DFT results

| crystal | space group | system | functional | remark | magnetic moment [μB per atom] | measured |
|---|---|---|---|---|---|---|
| D022 VPt3 | I4/mmm | +1.5% biaxial strain in the (100) plane | r²SCAN | - | 0.27 | unstrained VPt3 (I4/mmm): saturation moment per atom = 0.025 μB (4.2 K, high-field magnetization to 150 kOe) |
| CuCl2 | - | ultrathin sheet, -2.4% uniaxial strain in its plane, at right angles to a shortest lattice vector | r²SCAN | doubtful | 0.33 | - |
| Co2AgAl3 | P3m1 | - | v2-sregTM | - | 0.55 | - |
| α-TiCl3 | - | on the lattice of CrCl3 | LDA | - | 0.25 | - |
| Co2P2O7 | P21/c | - | MGGAC | - | 0.55 | - |
| rhombohedral Na2ZnMnCl6 | No. 146 | - | GGA-PBEsol | - | 0.50 | - |
| tetragonal Cr3Al4 | No. 139 | - | LDA | - | 0.25 | - |
| tetragonal Mg2Sc2Co | No. 139 | at 2 GPa | LAK | - | 0.21 | - |